Calculated properties

Crystal; Symmetry; Case; Theory; Remark; Result; experiment
NaAgGa2S4; No. 82; -; vdW-DF3-opt2; doubtful; hole effective mass (harmonic mean over directions) 1.705 m_e; -
In4AlAs3Sb2; R3m; -; AM05; doubtful: it includes the strain energy of another functional's geometry; formation energy per atom -0.14 eV atom⁻¹; -
AuCuZn; No. 156; -; MACE-MPA-0 (machine-learned potential); -; bulk elastic modulus 121 GPa; -
Cd5HgSe6; No. 156; -; DFT (LDA); doubtful: the gap is so narrow that the bands may be crossed or inverted; theoretical direct band gap 0.038 eV; -
SrPb5Te6; No. 12; pressurized to 4.5 GPa; PET-OMat-S (machine-learned potential); -; atomic volume 32.6 Å^3/atom; -
ordered InSi0.5Ge0.5O3; No. 157; -; DFT (LDA); -; static dielectric constant ε_0 8.6; -
HfPt2Se6; No. 148; -; HSE06+D3(BJ); -; "theoretical direct band gap 1.579 eV; hole effective mass (harmonic mean over directions) 0.462 m_e"; -
CaAg4P2; No. 166; -; DFT (r2SCAN); -; formation energy per atom -0.31 eV atom⁻¹; -
AuSiP2; No. 115; -; DFT-PBEsol; -; formation energy per atom -0.11 eV atom⁻¹; -
indium (In); No. 166; -; PET-OMat-S (machine-learned potential); -; atomic volume 34.6 Å^3/atom; In (I4/mmm): volume = 26.02 Å³/atom (diffraction)
Cd4SrO5; No. 87; -; SOGGA; doubtful: the gap is so narrow that the bands may be inverted; CBM effective mass 0.17 m_e; -
PdPt7Ge2; Cm; -; MACE-MPA-0 (machine-learned potential); -; atomic volume 16.5 Å^3/atom; -
LaMn2AlGaC; No. 99; -; MACE-MPA-0 (machine-learned potential); -; "highest Gamma-point phonon wavenumber of the calculated cell 511.7 1/cm; formation energy referenced to the P4/mmm phases of LaMn2Al2C and LaMn2Ga2C -2.404 meV atom⁻¹"; -
ordered MgSe0.2Te0.8; No. 119; -; TASK; -; CBM effective mass 0.43 m_e; -
ordered In0.5Ga0.5Sb0.25As0.75; No. 160; -; PET-OMat-S (machine-learned potential); -; atomic volume 28.3 Å^3/atom; -
KBaBiI6; No. 149; -; DFT-PBEsol; -; atomic volume 49.1 Å^3/atom; -
CoNiCu4; No. 123; -; AM05; -; total magnetic moment per atom 0.27 μB/atom; -
SrCu2O3; No. 59; -0.5% [001] uniaxial strain; MACE-MPA-0 (machine-learned potential); -; "strain energy per atom 0.100 meV atom⁻¹; uniaxial stress (tension positive) -0.472 GPa"; -
Cu10InSn; No. 12; -; DFT (r2SCAN); doubtful; formation energy referenced to the Cmmm phases of Cu5Sn and Cu5In -2.014 meV atom⁻¹; -
Mg2GeSiAs4; I-4; -; DFT (r2SCAN); -; "lowest optical phonon frequency at Γ (imaginary shown as negative) 81.30 1/cm; average electronic part of the relative permittivity 9.356; n_∞ (orientational average) 3.059"; -
Rh3Cu6InSn2; No. 12; -; DFT-PBEsol; -; formation energy per atom -0.18 eV atom⁻¹; -
ordered CsLiMg0.5Zn0.5S2; No. 21; -; PBEsol+D3(BJ); -; "polycrystalline P-wave velocity 4.384 km s⁻¹; polycrystalline shear wave velocity 2.638 km s⁻¹; θ_D from elastic constants 310.1 K"; -
InB4N5; No. 119; -; DFT (r2SCAN); -; theoretical direct band gap 1.884 eV; -
YTeF; No. 63; -; DFT (LDA); -; CBM effective mass 2.56 m_e; -